C6H8N3O5Re (P-1): calculated and measured properties

### Volume
| source | value | notes |
|---|---|---|
| r2SCAN+D3(BJ) | 9.98 Å³/atom | calculated |
| r2SCAN+rVV10 | 9.824 Å³/atom | calculated |
| DFT-LDA | 8.907 Å³/atom | calculated |
| rVV10 | 10.13 Å³/atom | calculated |
| HSE06+D3(BJ) | 10.25 Å³/atom | calculated |
| lab | 10.56 Å³/atom | 292 K, diffraction |